Simulation summary

B3Ga2P5 [Imm2] by WC → calculated minimum direct band gap 0.617 eV
CdHgTe2 [P-4m2], uniaxial ε_[100] = +2%, ε_⊥ = 0 by DFT (PBEsol) (remark: without LO-TO splitting) → top zone-centre optical mode 142 cm-1
HfZrSe2Te2, sheet, +1.2% biaxial strain in its plane by DFT (PBE) → workfunction 4.79 eV
TiMoN2 [P4/mmm] by DFT (PBE) → average DOS within approximately ±0.2 eV of the Fermi level 0.600 states/eV per atom, mean Fermi velocity ⟨v_F⟩ 5.231 10⁵ m/s
SeSnTe2Zn2 [Cm] by DFT (r2SCAN) → calculated minimum direct band gap 0.957 eV
wurtzite copper hydride, +2% equibiaxial strain in (10-10), other strain components zero by DFT (PBE) → E(ε) − E(0) 5.241 meV atom⁻¹, average in-plane normal stress (+ tensile, − compressive) 4.848 GPa
CdZr2 [I4/mmm] by DFT (PBE) → atomic volume 22.4 Å³/atom
rubidium chloride [Fm-3m], in the KCl lattice by GW (G₀W₀@PBE) → calculated minimum direct band gap 8.273 eV [observed: unstrained RbCl (rocksalt, Fm-3m): band gap 8.2 eV (80 K, direct, Γ15(3/2)-Γ1 interband threshold, optical absorption)]
Se2TeZn3 [P63mc] by mBJ → direction-averaged hole mass m_h (harmonic mean) 0.427 m_0
Co4NbTi [F-43m], +1.5% (001) biaxial strain by DFT (PBE) → calculated VBM–CBM gap 0.00 eV
NbO6Sr2Zr [P4/mmm] by SevenNet-0 (machine-learned potential) (remark: without LO-TO splitting) → top zone-centre optical mode 670 cm-1
AlPt [Pm-3m], in the NiAl lattice by AM05 → average DOS within approximately ±0.2 eV of the Fermi level 0.305 states/eV per atom
CuNi2 [I4/mmm] by DFT (PBE) → average DOS within approximately ±0.2 eV of the Fermi level 1.431 states/eV per atom, mean Fermi velocity ⟨v_F⟩ 2.211 10⁵ m/s, spin polarization ratio near the Fermi energy -69.65 %, maximum site-projected spin moment 0.459 Bohr magnetons
Co3Mn4NaO12 [Im-3] by PBE+U → maximum site-projected spin moment 3.580 Bohr magnetons
wurtzite GaAs [P63mc] by DFT (r2SCAN) → heat of formation -0.45 eV/atom [observed: GaAs (F-43m): formation enthalpy -71 kJ/mol (298 K)]
La4P2S3 [P-6m2] by MACE-MPA-0 (machine-learned potential) → atomic volume 28.9 Å³/atom
BaFeO3 [Pm-3m] by DFT (LDA) → atomic volume 11.6 Å³/atom [observed: BaFeO3 (R3m): volume 13.08 Å³/atom (293 K, diffraction)]
copper(I) vanadate [I-42m] by HSEsol → calculated VBM–CBM gap 1.74 eV [observed: optical gap 1.17 eV (roughly, at an unstated temperature, by diffuse reflectance, on a powder)]
Ge4Si3Sn [Amm2], 2 GPa by GFN1-xTB (tight binding) → atomic volume 23.5 Å³/atom
GeO8Si3 [P3], +0.8% [0001] uniaxial strain by LAK → calculated VBM–CBM gap 5.19 eV
GeN8Si4Sn [Pm], +2.4% [100] uniaxial strain by DFT (PBE) → calculated VBM–CBM gap 2.53 eV
Sc2GeHfO6 [R-3], at 3 GPa by rSCAN → m_e* 1.29 m_0
GaInSSe, ultrathin sheet, -0.75% in-plane biaxial strain by HSE06@PBE → calculated minimum direct band gap 2.201 eV
Ge2SiSn [Cm], -1% (001) biaxial strain by GFN1-xTB (tight binding) → atomic volume 25.0 Å³/atom